According to SevenNet-l3i5 (machine-learned potential), AgSbTe2 in Amm2 has a V/N of 28.7 Å³/atom. Experimentally, AgSbTe2 (P4/mmm) has a volume of 27.91 Å³/atom (293 K, diffraction).
According to PBEsol, ZrW2TiC4 in C2/m (under biaxial strain of +1.6% in the (001) plane) has a V/N of 10.9 Å³/atom.
According to vdW-DF-cx, MnS2 in Fmm2 has a V/N of 15.8 Å³/atom. Measurements on MnS2 (Pa-3) find a volume of 18.76 Å³/atom (diffraction).
At the PBEsol level, Rh8FeCo in Cmmm shows a V/N of 13.0 Å³/atom.
At the HSE06 level, HgCd3Se2Te2 in R3m (under biaxial strain of -1% in the (10-10) plane) shows a V/N of 31.8 Å³/atom.
According to PBEsol, NiZnC4N4 in P4_2/mcm (under 3 GPa pressure) has a V/N of 16.1 Å³/atom.
At the PBEsol level, layered perovskite SRO214 (under 5 GPa pressure) shows a V/N of 12.9 Å³/atom. In the lab, Sr2RuO4 (I4/mmm) at ambient pressure shows a volume of 13.75 Å³/atom (diffraction).
At the PET-OMat-S (machine-learned potential) level, LaIrSiP in P4/nmm shows a V/N of 20.1 Å³/atom.
At the PET-OMat-S (machine-learned potential) level, Nb2MoAl12 in Cm (+1% uniaxial deformation along [010]) shows a V/N of 16.9 Å³/atom.
At the rVV10 level, Co2Ga2Se5 in P-3m1 (under 3 GPa pressure) shows a V/N of 20.3 Å³/atom.
According to HSE06, Zr6SiP2 in P-62m has a V/N of 18.8 Å³/atom.
At the PBEsol level, Pt2CoRu5Al8 in I4/mmm (+1% biaxial strain in the (100) plane) shows a V/N of 13.4 Å³/atom.
According to PBEsol, LiTiRhSn in F-43m has a V/N of 15.1 Å³/atom.
At the PBEsol level, Cd2Sn2Sb3P in C2 shows a V/N of 31.7 Å³/atom.
According to r²SCAN+D4, C24H12B2N4S4 in P-1 (under 2 GPa pressure) has a V/N of 10.8 Å³/atom. Experimentally, C24H12B2N4S4 (P-1) at ambient pressure has a volume of 12.65 Å³/atom (173 K, diffraction).
According to PBEsol, Ca3Sc2HfO9 in P-3m1 has a V/N of 13.5 Å³/atom.
According to PBEsol, NaBaZrNbO6 in F-43m has a V/N of 13.5 Å³/atom.
At the HSE06 level, CaTiGe2O7 in C2 (+1% biaxial strain in the (001) plane) shows a V/N of 12.5 Å³/atom.
At the vdW-DF3-opt1 level, IrAlF6 in R-3 shows a V/N of 11.1 Å³/atom.
At the r2SCAN level, Cu3AsS4 in I-42m (under biaxial strain of -1.2% in the (100) plane) shows a V/N of 17.9 Å³/atom. Experiment gives unstrained Cu3AsS4 (Pmn21) a volume of 18.46 Å³/atom (diffraction).
According to PET-MAD-S 1.6 (machine-learned potential), MgCu3 in Pmmn has a V/N of 13.0 Å³/atom.
According to MACE-MPA-0 (machine-learned potential), TiNi5Cu2 in I4/mmm has a V/N of 11.7 Å³/atom.
According to optPBE-vdW, TaZr4W5 in P4/mmm has a V/N of 18.6 Å³/atom.
At the PET-OMat-S (machine-learned potential) level, Pt3Fe3Cu2 in Cmmm shows a V/N of 13.5 Å³/atom.
At the PBEsol level, LaGdNi4Ga2 in P-6m2 (at 12 GPa) shows a V/N of 15.2 Å³/atom.
According to PET-OMAD-S (machine-learned potential), LaTa2Ge2 in I4/mmm has a V/N of 20.2 Å³/atom.
At the EAM (force field) level, MoW6 in C2/m shows a V/N of 15.9 Å³/atom.
At the r2SCAN level, Mg2Cd3S4Te in R3m shows a V/N of 26.3 Å³/atom.
At the PBEsol level, Zr5NbC5 in C2/m (+0.75% uniaxial deformation along [001]) shows a V/N of 13.5 Å³/atom.
At the MACE-MPA-0 (machine-learned potential) level, In2AlP2As in Cm shows a V/N of 25.3 Å³/atom.
According to PBEsol, SrAg2BiF8 in P-1 has a V/N of 15.1 Å³/atom.
At the PBEsol level, Pt2AsN3 in P2_1 shows a V/N of 12.4 Å³/atom.